Calculated properties

Cu2ZnSnS4 (I-4) by DFT-HSE06 -> theoretical Eg 1.32 eV
V2TaSi3C6 (P3m1, no. 156) by DFT-PBE -> electronic DOS in a window of about ±0.4 eV centered on the Fermi energy 0.328 states/eV per atom
AlPt3 (Pm-3m) by DFT (LDA) -> lowest zone-center optical phonon frequency (negative if imaginary) 104.4 cm-1
CuW (R-3m, no. 166), biaxial ε∥ = -2.25%, (0001) plane by DFT-PBEsol -> a 2.617 Å, lattice parameter c 13.62 Å, D_calc 15.25 g/cm3, average nearest-neighbor distance 2.617 Å, shortest center-to-vertex distance in the Cu coordination polyhedron 2.617 Å, longest Cu bond length in the first coordination shell 2.727 Å
rutile stannic oxide, [001] axis strained uniaxially by -2% by DFT (LDA) (remark: without LO-TO splitting) -> highest-frequency Γ mode without LO–TO splitting 748 cm-1 [experimental value: unstrained SnO2 (rutile, P42/mnm): highest zone-centre phonon 776 cm⁻¹ (single crystal, B2g, Raman)]
TiNb2HfO8 (Pm, no. 6), [100] axis strained uniaxially by +2.4% by DFT-PBEsol -> volume per atom 11.6 Å³/atom
Nb2LiRbO6 (R3, no. 146) by DFT-PBE -> formation energy from the elements -2.57 eV per atom
cubic boron monoarsenide by MACE-MPA-0 (machine-learned potential) -> G_Hill 78.93 GPa, Hill-averaged Young's modulus 205.5 GPa, C11 245.5 GPa, C12 136.8 GPa, C44 101.3 GPa, Poisson's ratio (Voigt–Reuss–Hill average) 0.302 [experimental value: shear modulus 128 GPa (zincblende, single crystal, averaged), Young's modulus 388 GPa (cubic, single crystal), C11 285 GPa (cubic, single crystal, 298 K), C12 79.5 GPa (cubic, single crystal, 298 K), C44 149 GPa (zinc blende, single crystal, 300 K, picosecond ultrasonics with literature bulk modulus), Poisson's ratio 0.22 (cubic)]